AlMoN2 [P-3m1] (at 1.5 GPa) was studied in PBE, where its D(E) averaged from about 0.2 eV below to about 0.2 eV above E_F equals 0.288 states/eV per atom and its mean magnitude of the group velocity on the Fermi surface equals 6.367 10⁵ m/s.
Within PBE, Sn2Ge3C3 [P3m1] is found to have a D(E) averaged from about 0.2 eV below to about 0.2 eV above E_F of 0.156 states/eV per atom.
Ti2Mo2CN [I-4m2, #119] (at 12 GPa) was studied in RPBE, where its D(E) averaged from about 0.2 eV below to about 0.2 eV above E_F equals 0.784 states/eV per atom.
Within PBEsol, Cu3Au-type HfRh3 (at 20 GPa) is found to have a D(E) averaged from about 0.2 eV below to about 0.2 eV above E_F of 0.762 states/eV per atom, a mean magnitude of the group velocity on the Fermi surface of 4.841 10⁵ m/s and a melting point of 2953 K. In experiments on HfRh3 (Pm-3m) at ambient pressure, the melting point is 2278 K (quoted from Okamoto's review of the experimental Hf-Rh phase diagram).
ZrVW [Imma] (-0.5% biaxial strain in the (001) plane) was studied in rev-vdW-DF2, where its D(E) averaged from about 0.2 eV below to about 0.2 eV above E_F equals 1.131 states/eV per atom, its energy difference ΔE with respect to the unstrained lattice equals 0.515 meV per atom and its mean biaxial stress (tension positive) equals -1.066 GPa.
Within r2SCAN+rVV10, CdO [P4/nmm] (remark: doubtful) is found to have a D(E) averaged from about 0.2 eV below to about 0.2 eV above E_F of 0.091 states/eV per atom.
Within WC, Ru3Mo2NiCu2 [C222, #21] (using the Ru3Co2NiCu2 cell parameters) is found to have a D(E) averaged from about 0.2 eV below to about 0.2 eV above E_F of 0.879 states/eV per atom.
HfOHCl [Pmm2, #25] was studied in LDA, where its D(E) averaged from about 0.2 eV below to about 0.2 eV above E_F equals 0.609 states/eV per atom and its mean magnitude of the group velocity on the Fermi surface equals 2.565 10⁵ m/s.
Within PBEsol, TiRu2Al [P4/mmm] (+3% uniaxial strain along [001], other dimensions held) is found to have a D(E) averaged from about 0.2 eV below to about 0.2 eV above E_F of 0.631 states/eV per atom, a mean magnitude of the group velocity on the Fermi surface of 3.831 10⁵ m/s, an energy difference ΔE with respect to the unstrained lattice of 14.09 meV per atom and a uniaxial normal stress (compression negative) of 10.58 GPa.
Mo2CoNiSi2 [R-3m, #166] (-1% biaxial strain parallel to (0001)) was studied in optB88-vdW, where its D(E) averaged from about 0.2 eV below to about 0.2 eV above E_F equals 0.681 states/eV per atom.
Within PBEsol, TaNbCN [P3m1, #156] is found to have a D(E) averaged from about 0.2 eV below to about 0.2 eV above E_F of 0.600 states/eV per atom.
Within PBE, calcite-type vanadium borate is found to have a D(E) averaged from about 0.2 eV below to about 0.2 eV above E_F of 0.393 states/eV per atom, a spin polarization near the Fermi level of 100 % and a largest local spin magnetic moment μ_spin of 1.911 μ_B.
Within TPSS, YAlPb [Cmcm, #63] is found to have a D(E) averaged from about 0.2 eV below to about 0.2 eV above E_F of 0.398 states/eV per atom.
perovskite-type Mn4C was studied in PBE (remark: doubtful), where its D(E) averaged from about 0.2 eV below to about 0.2 eV above E_F equals 0.780 states/eV per atom and its largest local spin magnetic moment μ_spin equals 3.321 μ_B.
Within rev-vdW-DF2, MoReS2Se2 [P-6m2, #187] ((0001) biaxial strain, ε_∥ = +1.5%, ε_⊥ = 0) is found to have a D(E) averaged from about 0.2 eV below to about 0.2 eV above E_F of 0.493 states/eV per atom, an energy difference ΔE with respect to the unstrained lattice of 4.733 meV per atom and a mean biaxial stress (tension positive) of 2.572 GPa.
HfNiGe2Si2 [F222] was studied in PBEsol, where its D(E) averaged from about 0.2 eV below to about 0.2 eV above E_F equals 0.569 states/eV per atom.